Calculated properties

K3Bi2 (space group C2/c, monoclinic); PET-OMAD-S (machine-learned potential); average volume per atom 40.2 A^3/atom
AlSb; PBE; average volume per atom 30.3 A^3/atom [experiment: volume = 28.86 Å³/atom (diffraction)]
Pb3SnTe4 (space group P4/mmm, tetragonal), under biaxial strain of -2.4% in the (001) plane; PBE; average volume per atom 33.2 A^3/atom
Y3Pd4 (space group R-3), at 2 GPa; PET-OMAD-S (machine-learned potential); average volume per atom 19.5 A^3/atom
PbSbAsO6 (space group P-31c), -1.2% biaxial strain in the (0001) plane; LDA; average volume per atom 13.2 A^3/atom
Co (space group Fm-3m, cubic); LDA; average volume per atom 10.0 A^3/atom [experiment: volume = 11.17 Å³/atom (diffraction)]
TlBi (space group Pm-3m); r2SCAN; average volume per atom 30.9 A^3/atom
FePdCo2 (space group I4/mmm, tetragonal), under biaxial strain of +2.4% in the (001) plane; PBEsol; average volume per atom 12.1 A^3/atom